First-principles data

crystal & symmetry & case & functional & remark & volume [Å³ per atom] & experimental value \\
\hline
InGaN₂ & Cm, #8 & +1.5% uniaxial strain along [010] & PET-OMat-S (machine-learned potential) & - & 13.9 & - \\
Ge₂ZrHfO₆ & P4/mmm, #123 & - & PBEsol & - & 13.5 & - \\
In₂GaAl₂Sb₅ & Cm, #8 & - & vdW-DF2 & - & 36.0 & - \\
Ge₂TeS & P4/mmm, #123 & - & PBEsol & - & 22.7 & - \\
PtHgO2 & P21/c & - & SevenNet-0 (machine-learned potential) & doubtful: it relaxed to a cell whose proportions differ from the given one's by over 8% & 15.5 & - \\
Er2CoNi6As4 & Pmn21 & - & PBE & - & 14.5 & - \\
WO3 & P4/nmm & - & r²SCAN+rVV10 & - & 13.9 & volume 13.83 Å³/atom (diffraction) \\
AgBiSeTe & R3m, #160 & -2.4% biaxial strain in the (11-20) plane & PBEsol & - & 31.0 & - \\
NbWC & P3m1, #156 & - & PET-OMAD-S (machine-learned potential) & - & 13.0 & - \\
VWO₅ & Pmn2₁, #31 & +1.2% biaxial strain in the (001) plane & PBEsol & - & 12.7 & - \\
RuFe₂Pd & P4/mmm, #123 & -1.6% biaxial strain in the (001) plane & PBE & doubtful & 13.5 & - \\
Cd₂Zn₃S₅ & R3m, #160 & -3% biaxial strain in the (11-20) plane & WC & - & 20.7 & - \\
Lu₂CoIn₃ & P6₃/mmc, #194 & no spin & PBEsol & - & 20.6 & - \\
HfTiGe₂Si₂ & F222, #22 & -0.8% biaxial strain in the (010) plane & PBE & - & 16.0 & - \\
SiO2 & Ima2 & - & PET-MAD-S 1.6 (machine-learned potential) & - & 17.8 & SiO2 (P3221): volume 13.03 Å³/atom (diffraction) \\
Nb₂O₅ & Pmm2, #25 & -0.5% biaxial strain in the (010) plane & SevenNet-0 (machine-learned potential) & - & 13.0 & unstrained Nb2O5 (C2/c): volume 11.91 Å³/atom (diffraction) \\
Al₃B₃N₅As & Amm2, #38 & - & rev-vdW-DF2 & - & 11.8 & - \\
TlGaPAs & P3m1, #156 & +1% uniaxial strain along [0001] & PBEsol & - & 24.9 & - \\
GaBP₂ & P3m1, #156 & - & PBEsol & - & 15.6 & - \\
Ge9Si & R3m & -1.5% biaxial strain in the (0001) plane & SevenNet-0 (machine-learned potential) & - & 23.0 & - \\
Ga₄Al₃N₄As₃ & Cm, #8 & - & MACE-MPA-0 (machine-learned potential) & doubtful: it relaxed to a cell whose proportions differ from the given one's by over 8% & 15.4 & - \\
delafossite CuScO₂ & R3̄m, #166 & - & rigid-ion Morse (force field) & - & 12.7 & volume 12.75 Å³/atom (diffraction) \\
B1 AlN & - & +1% uniaxial strain along [111] & SevenNet-l3i5 (machine-learned potential) & - & 8.5 & unstrained AlN (P63mc): volume 10.43 Å³/atom (diffraction) \\
WMoAgAl₅ & P4/mmm, #123 & +1.2% biaxial strain in the (100) plane & PET-MAD-S 1.6 (machine-learned potential) & - & 15.5 & - \\